{"formula": "AuNiS2", "sg": "R-3m", "xc": "PET-OMat-S (machine-learned potential)", "ΔE_f [eV/atom]": -0.24}
{"formula": "Fe4CoPt5", "sg": "P4/mmm", "xc": "BLYP", "remark": "doubtful: it includes the strain energy of another functional's geometry", "ΔE_f [eV/atom]": -0.12}
{"formula": "titanium disulfide", "sg": "P-3m1", "xc": "LDA", "bulk modulus K [GPa]": 51, "measured": "bulk modulus 45.9 GPa"}
{"formula": "BaCoOSe", "sg": "Cmcm", "case": "under biaxial strain of +2.4% in the (001) plane, other dimensions fixed", "xc": "PBEsol", "mean distance to the closest neighbouring atom [Å]": 2.292, "minimum first-shell distance around Se [Å]": 2.443, "longest Se–X distance (X = first-shell neighbor) [Å]": 2.443}
{"formula": "EuFe2PAs", "sg": "I4mm", "case": "-2.4% strain along [100], no Poisson relaxation", "xc": "PBE", "total magnetic moment per atom [μB/atom]": 1.36}
{"formula": "ZrHfO4", "sg": "P-4m2", "case": "at 12 GPa", "xc": "PBE", "average volume per atom [Å^3/atom]": 10.7}
{"formula": "W4SeTe7", "sg": "Pm", "xc": "rev-vdW-DF2", "average volume per atom [Å^3/atom]": 24.9}
{"formula": "scandium aluminate", "sg": "Imma", "xc": "MACE-MPA-0 (machine-learned potential)", "Θ_D (elastic) [K]": 724.2}
{"formula": "BaPb3", "sg": "R-3m", "case": "uniaxial [0001] strain of +2%", "xc": "LDA", "mean ε_trans [%]": -0.549}
{"formula": "CoPt", "sg": "P63/mmc", "case": "AFM, alternating (10-10) planes", "xc": "PBEsol", "ρ [g/cm3]": 16.16, "mean distance to the closest neighbouring atom [Å]": 2.585, "measured": "CoPt (P4/mmm): density 15.5 g/cm³"}
{"formula": "TlGaAl2Sb4", "sg": "P-4m2", "xc": "PET-OMat-S (machine-learned potential)", "average volume per atom [Å^3/atom]": 32.2}
{"formula": "CeRuPO", "sg": "P4/nmm", "case": "at 20 GPa", "xc": "r2SCAN+rVV10", "calculated band gap [eV]": 0.00, "measured": "CeRuPO (P4/nmm) at ambient pressure: band gap 0 eV (a metal, no gap)"}
{"formula": "HfW", "sg": "P4/mmm", "xc": "PBEsol", "ρ [g/cm3]": 16.54, "mean distance to the closest neighbouring atom [Å]": 2.792, "a-axis length [Å]": 2.792, "cell length c [Å]": 4.667, "mean distance d_avg of the 12 nearest atoms from the Hf site [Å]": 2.968}
{"formula": "diamond-cubic germanium", "xc": "r2SCAN", "calculated band gap [eV]": 0.30}
{"formula": "InGaAlAs3", "sg": "P3m1", "xc": "PBEsol", "lowest q = 0 optical phonon frequency ν_opt (minus sign if imaginary) [1/cm]": 42.55}
{"formula": "PbSi7C8", "sg": "P3m1", "case": "uniaxial [0001] strain of +0.75%", "xc": "LDA", "strain energy per atom [meV per atom]": 0.914, "uniaxial stress σ (positive in tension) [GPa]": 3.682}